Computed values

orthorhombic La2TiO5, (001)-plane biaxial strain: +2% by DFT (PBEsol) → lattice constant a 11.18 Å, unit cell dimension b 3.980 Å, c-axis length 11.08 Å, calculated density 5.467 g/cm^3, nearest-neighbor distance averaged over all atoms 2.059 Å, shortest La–X distance (X in the first shell) 2.341 Å [experimental value: La2TiO5 (Pnma): a = 11.007, b = 3.944, c = 11.4 Å (293 K, diffraction, on the paper's own axes); unstrained La2TiO5 (Pnma): density 5500 kg/m³]
Ga3Al3P5As (space group P3m1), under biaxial strain of +1% in the (0001) plane, other dimensions fixed by DFT (PBEsol) (remark: doubtful) → electron band mass 0.31 m_e
InGaAlP3 (space group P3m1), (0001)-plane biaxial strain: +1% by r2SCAN meta-GGA → atomic volume 22.5 A^3/atom
ordered Cd0.5Zn0.5S (space group P-4m2), -1.5% uniaxial deformation along [100] by DFT (PBE) (remark: without LO-TO splitting) → ω_max(Γ) 296 cm⁻¹
SnSi6Ge7 (space group R3) by vdW-DF2 (remark: doubtful) → electron band mass 0.15 m_e
KLaSn2O6 (space group P4/mmm), -3% uniaxial strain along [001] by DFT (PBEsol) → electron band mass 0.22 m_e
Hf2NbCr2C5 (space group R3m), treated as non-magnetic by DFT (PBE) → atomic volume 10.6 A^3/atom
ordered In0.5Ga0.5P0.75As0.25 (space group R3m), -1.5% uniaxial deformation along [0001] by DFT (PBEsol) (remark: doubtful: the gap is so narrow that the bands may be inverted) → electron band mass 0.07 m_e
ordered Sn0.5Ge0.5 (space group F-43m) by GFN1-xTB (tight binding) → isotropic shear modulus μ (Hill approximation) 22.62 GPa, Young's modulus (Voigt–Reuss–Hill average) 60.80 GPa, second-order elastic constant C11 86.44 GPa, second-order elastic constant C12 54.33 GPa, second-order elastic constant C44 28.46 GPa
lithium hydroxide (space group P4/nmm), -0.75% uniaxial deformation along [100] by PBE+D3(BJ) → εs 7.1
GeGaSbS4 (space group R3m) by DFT-LDA (remark: doubtful) → N(E) within ~0.2 eV of EF 0.162 states/eV per atom
ordered NiP0.5As0.5 (space group C2/m) by MACE-MPA-0 (machine-learned potential) → E_form -0.35 eV per atom
ordered Hf0.5Zr0.5O2 (space group Cmmm) by SCAN (remark: doubtful: it includes the strain energy of another functional's geometry) → E_form -3.83 eV per atom
PdNi3 (space group Fm-3m), under an applied pressure of 6 GPa by DFT (PBE) → atomic volume 11.8 A^3/atom
Ca2SbBr (space group P-6m2) by PET-OMat-S (machine-learned potential) → atomic volume 38.2 A^3/atom
4H-silicon carbide (space group P63mc) by DFT (PBEsol) → hole eff. mass (directional harmonic avg.) 0.623 m_e [experimental value: hole mass 1 m_e (4H, 300 K)]
AgSbF2Br2 (space group P4mm) by PBE+D3(BJ) → atomic volume 21.1 A^3/atom
CdZn2S3 (space group P3m1), on the lattice of CdZn2Se3 by DFT-LDA → bulk modulus B0 38 GPa
Mn2FeZnC (space group P4/mmm), +1.6% uniaxial deformation along [001] by MACE-MPA-0 (machine-learned potential) → atomic volume 11.6 A^3/atom
TiSe2O6 (space group P21/c), (100)-plane biaxial strain: -1.5% by SevenNet-0 (machine-learned potential) → E(ε) − E(0) 0.966 meV atom⁻¹, mean in-plane stress σ∥ (positive = tensile) -0.731 GPa
ordered Ta0.5Nb0.5As (space group Imm2), (001)-plane biaxial strain: -1% by optB88-vdW → atomic volume 17.8 A^3/atom
ordered Sc0.6Al0.4N (space group Immm) by DFT (PBE) → hole eff. mass (directional harmonic avg.) 0.420 m_e
PtRh4Al5 (space group P4/m) by PET-OMat-S (machine-learned potential) → E_form -1.05 eV per atom
Ga6AlSb7 (space group Imm2), under an applied pressure of 1.5 GPa by r2SCAN meta-GGA → hole eff. mass (directional harmonic avg.) 0.095 m_e
face-centered cubic lithium by PBEsol+SOC → N(E) within ~0.2 eV of EF 0.497 states/eV per atom, average Fermi velocity 7.929 10⁵ m/s, isotropic shear modulus μ (Hill approximation) 5.70 GPa, Young's modulus (Voigt–Reuss–Hill average) 15.05 GPa, second-order elastic constant C11 16.33 GPa, second-order elastic constant C12 12.72 GPa [experimental value: Li (bcc, Im-3m): shear modulus 4.23 GPa; Li (phase not stated): Young's modulus 11.5 GPa (83 K, low reliability)]
4H-Ge (space group P63/mmc), -2% biaxial strain in the (0001) plane by GFN1-xTB (tight binding) (remark: without LO-TO splitting) → ω_max(Γ) 246 cm⁻¹ [experimental value: unstrained Ge (diamond, Fd-3m): highest zone-centre phonon 300.7 cm⁻¹ (single crystal, 298 K, Raman scattering)]
double perovskite Ba2ScTaO6 (space group Fm-3m) by HSEsol → calculated E_gap 4.57 eV [experimental value: band gap 4.66 eV (powder, diffuse reflectance)]
YGaAl4N6 (space group Cm), (100)-plane biaxial strain: +1.5% by DFT (PBEsol) → maximum first-shell bond length around gallium 2.021 Å, lattice strain perpendicular to the (100) planes -1.267 %
CsCl-type PdMg by DFT (PBE) → N(E) within ~0.2 eV of EF 0.458 states/eV per atom, average Fermi velocity 7.892 10⁵ m/s
SnCdO2 (space group P4mm), in the SnZnO2 lattice by r2SCAN+rVV10 → calculated E_gap 0.58 eV
TiVGe2 (space group Pmmm) by LDA (VWN) → N(E) within ~0.2 eV of EF 0.730 states/eV per atom
Co2Pd3Si10 (space group I4/mmm) by DFT (PBE) → N(E) within ~0.4 eV of EF 0.264 states/eV per atom